DFT results

Calculations on Cu₃Se₄Si (space group I4̄2m, no. 121) with r2SCAN meta-GGA yield a unscreened plasma energy of free electrons of 2.75 eV, a least unscreened plasma energy over polarisations of 2.68 eV, a lowest plasmon of 1.33 eV, a width of clear window above plasmon of 0.00 eV, a sunlight absorbed by an opaque piece of 70 % and a daylight through a 10 nm film of 78 %.

With r2SCAN meta-GGA, we obtain for the La-Ag-Zn-Ga compound La₂Ag₄Zn₃Ga (space group P4̄m2, no. 115) a unscreened plasma energy of free electrons of 3.94 eV, a least unscreened plasma energy over polarisations of 2.97 eV, a lowest plasmon of 11.28 eV, a plasmonic quality −ε1/ε2 at 633 nm of 0.89, a sunlight absorbed by an opaque piece of 29 % and a daylight through a 10 nm film of 33 %.

With r2SCAN meta-GGA, we obtain for the Ir-Ga compound Ir₂Ga (space group Cmc2₁, no. 36) a unscreened plasma energy of free electrons of 4.17 eV, a least unscreened plasma energy over polarisations of 3.25 eV, a lowest plasmon of 14.83 eV, a sunlight absorbed by an opaque piece of 39 %, a daylight through a 10 nm film of 15 % and a width of hyperbolic range of 0.00 eV.

With r2SCAN meta-GGA, we obtain for the Nb-Cr-Fe compound Nb₅Cr₄Fe (space group P4/mmm, no. 123) a unscreened plasma energy of free electrons of 5.13 eV, a least unscreened plasma energy over polarisations of 4.18 eV, a lowest plasmon of 11.14 eV, a sunlight absorbed by an opaque piece of 38 %, a daylight through a 10 nm film of 12 % and a width of hyperbolic range of 0.00 eV.

Calculations on the Er-Pt-In compound ErPt₄In (space group F4̄3m, no. 216) with r2SCAN meta-GGA yield a unscreened plasma energy of free electrons of 3.78 eV, a lowest plasmon of 13.19 eV, a sunlight absorbed by an opaque piece of 42 %, a daylight through a 10 nm film of 15 % and a mean interband ε2 from 800 to 2500 nm of 36.

Calculations on titanium tantalum antimonide (Ti₃Ta₃Sb₂) (space group R32, no. 155) with r2SCAN meta-GGA yield a unscreened plasma energy of free electrons of 3.53 eV, a lowest plasmon of 19.31 eV, a sunlight absorbed by an opaque piece of 43 %, a daylight through a 10 nm film of 19 %, a width of hyperbolic range of 0.00 eV and a mean interband ε2 from 800 to 2500 nm of 34.

Calculations on the La-Y-Rh-In compound LaYRh₄In₂ (space group P6̄m2, no. 187) with r2SCAN meta-GGA yield a unscreened plasma energy of free electrons of 3.41 eV, a least unscreened plasma energy over polarisations of 2.91 eV, a lowest plasmon of 11.63 eV, a plasmonic quality −ε1/ε2 at 633 nm of 0.24, a sunlight absorbed by an opaque piece of 39 % and a daylight through a 10 nm film of 23 %.

Calculations on the Ba-Sr-Zn compound BaSr₄Zn (space group P4/mmm, no. 123) with r2SCAN meta-GGA yield a unscreened plasma energy of free electrons of 2.63 eV, a least unscreened plasma energy over polarisations of 1.66 eV, a lowest plasmon of 8.06 eV, a plasmonic quality −ε1/ε2 at 633 nm of 1.0, a sunlight absorbed by an opaque piece of 40 % and a daylight through a 10 nm film of 55 %.

Calculations on the Ba-Pt-In compound BaPtIn (space group C2/m, no. 12) with r2SCAN meta-GGA yield a unscreened plasma energy of free electrons of 3.33 eV, a least unscreened plasma energy over polarisations of 1.96 eV, a lowest plasmon of 9.87 eV, a plasmonic quality −ε1/ε2 at 633 nm of 0.31, a sunlight absorbed by an opaque piece of 45 % and a daylight through a 10 nm film of 39 %.

With r2SCAN meta-GGA, we obtain for the Ag-Ga compound Ag₆Ga (space group R3̄, no. 148) a unscreened plasma energy of free electrons of 7.48 eV, a plasmonic quality −ε1/ε2 at 633 nm of 3.3, a sunlight absorbed by an opaque piece of 15 %, a daylight through a 10 nm film of 44 %, a width of hyperbolic range of 0.00 eV and a mean interband ε2 from 800 to 2500 nm of 41.

With r2SCAN meta-GGA, we obtain for the Mg-Cu-Ag compound Mg₂CuAg₅ (space group Pbam, no. 55) a unscreened plasma energy of free electrons of 8.46 eV, a least unscreened plasma energy over polarisations of 8.38 eV, a lowest plasmon of 7.66 eV, a plasmonic quality −ε1/ε2 at 633 nm of 8.9, a sunlight absorbed by an opaque piece of 14 % and a daylight through a 10 nm film of 61 %.

With r2SCAN meta-GGA, we obtain for MgAg2Ga (space group P4/mmm) a unscreened plasma energy of free electrons of 8.45 eV, a least unscreened plasma energy over polarisations of 8.16 eV, a lowest plasmon of 10.19 eV, a plasmonic quality −ε1/ε2 at 633 nm of 2.0, a sunlight absorbed by an opaque piece of 18 % and a daylight through a 10 nm film of 34 %.

With r2SCAN meta-GGA, we obtain for calcium nickel arsenide (CaNi₂As₂) (space group P4/nmm, no. 129) a unscreened plasma energy of free electrons of 4.02 eV, a least unscreened plasma energy over polarisations of 3.22 eV, a lowest plasmon of 16.49 eV, a plasmonic quality −ε1/ε2 at 633 nm of 0.58, a sunlight absorbed by an opaque piece of 42 % and a daylight through a 10 nm film of 47 %. Experiment gives CaNi2As2 (I4/mmm) a plasma energy of 4.34 eV (single crystal, in the basal plane, 300 K, ab-plane reflectance).

With r2SCAN meta-GGA, we obtain for the Zr-Ag-Au compound ZrAgAu (space group Imm2, no. 44) a unscreened plasma energy of free electrons of 4.13 eV, a least unscreened plasma energy over polarisations of 3.13 eV, a lowest plasmon of 11.05 eV, a sunlight absorbed by an opaque piece of 46 %, a daylight through a 10 nm film of 21 % and a width of hyperbolic range of 0.11 eV.

With r2SCAN+rVV10, we obtain for the Ga-Bi compound GaBi (space group Fm3̄m, no. 225) a unscreened plasma energy of free electrons of 9.80 eV, a lowest plasmon of 14.23 eV, a plasmonic quality −ε1/ε2 at 633 nm of 2.4, a sunlight absorbed by an opaque piece of 12 %, a daylight through a 10 nm film of 15 % and a mean interband ε2 from 800 to 2500 nm of 45.

With r2SCAN meta-GGA, we obtain for the Ta-Ag-Au compound TaAgAu (space group P4/nmm, no. 129) a unscreened plasma energy of free electrons of 5.63 eV, a least unscreened plasma energy over polarisations of 3.80 eV, a plasmonic quality −ε1/ε2 at 633 nm of 0.56, a sunlight absorbed by an opaque piece of 33 %, a daylight through a 10 nm film of 24 % and a width of hyperbolic range of 0.00 eV.